Experimentally, SO2 (Aea2) has a volume of 18.45 Å³/atom (143 K, diffraction). orthorhombic sulfur(IV) oxide (SO₂) in Aea2, #41 was studied in r2SCAN+D3(BJ), where its average volume per atom equals 16.9 Å³/atom.
Experimentally, Cu2Se (F-43m) has a volume of 16.60 Å³/atom (diffraction). Cu2Se in Cmcm was studied in DFT (r2SCAN), where its average volume per atom equals 17.8 Å³/atom.
Within DFT (r2SCAN), tetragonal Li₄UO₅ in I4/m, #87 ((001) biaxial strain, ε = +2.25%) is found to have an average volume per atom of 10.3 Å³/atom.
trigonal GeIrF₆ in P-3, #147 was studied in DFT (r2SCAN), where its average volume per atom equals 13.0 Å³/atom.